According to HSE06, In$_2$AlN$_3$ (P$\bar{3}$m1) has a calculated smallest direct gap of 2.292 eV.
According to HSE06, LiLuNiSn (F$\bar{4}$3m) (-2% equibiaxial strain in (001)) (remark: without LO-TO splitting) has a top optical phonon of 396 cm-1.
According to PBEsol+D3, CaCu$_2$S$_2$ (P$\bar{3}$m1) has a volume of 16.1 Å³/atom.
At the LDA level, ZrNiCuIn (F$\bar{4}$3m) shows a density of states within about 0.2 eV of the Fermi level of 0.412 states/eV per atom and a mean Fermi velocity of 4.076 10⁵ m/s.
At the r2SCAN level, Ta$_2$PtAl$_3$ (P3m1) (remark: without LO-TO splitting) shows a top optical phonon of 359 cm-1.
According to PBEsol, GaAlAs$_2$ (P2$_1$/m) (in the unit cell of GaAlP$_2$) has a calculated smallest direct gap of 0.272 eV.
At the r2SCAN level, NaCdP (P6$_3$/mmc) shows a calculated smallest direct gap of 0.796 eV.
At the BLYP+SOC level, Sr$_2$CuO$_2$F$_2$ (I4/mmm) shows a density of states within about 0.2 eV of the Fermi level of 0.104 states/eV per atom.
At the r2SCAN level, chalcopyrite magnesium silicon arsenide (-1.5% equibiaxial strain in (001)) shows an energy relative to the unstrained cell of 2.581 meV/atom and a mean in-plane stress, positive in tension of -1.198 GPa.
According to WC, TaWSi$_2$As$_2$ (P4mm) has a calculated band gap of 0.00 eV.
At the BEEF-vdW level, Ga2SeTe2 (Cm) shows a calculated band gap of 0.87 eV. When Ga2SeTe2 (defect zincblende, vacancies without long-range order, F-43m) is measured, the band gap is 1.27 eV (optical transmission and reflectance).
According to MACE-MPA-0 (machine-learned potential), KBe$_4$Sb$_3$ (P4/mmm) has a lowest optical phonon at the zone centre (negative if imaginary) of -69.99 cm⁻¹.
At the r2SCAN level, Y4GaAs5 (Imm2) (remark: doubtful) shows a hole mass (harmonic mean over directions) of 1.006 m_e.
At the r2SCAN level, Au2AgSn2 (P-3m1) (on the lattice of Pd2AgSn2) shows a Drude plasma energy (mean over directions) of 7.344 eV, a Drude plasma energy (in the basal plane) of 6.523 eV, a Drude plasma energy (along c) of 8.759 eV, a resistivity times mean free path, ρλ (mean over directions) of 11.01 10⁻¹⁶ Ω m², a resistivity times mean free path, ρλ (in the basal plane) of 13.11 10⁻¹⁶ Ω m² and a resistivity times mean free path, ρλ (along c) of 8.345 10⁻¹⁶ Ω m².
According to PBEsol, Al6Si5 (R-3c) has a lowest optical phonon at the zone centre (negative if imaginary) of 60.01 cm⁻¹.
According to PBEsol, NiRhAl$_2$ (P4/mmm) has a bulk modulus of 190 GPa.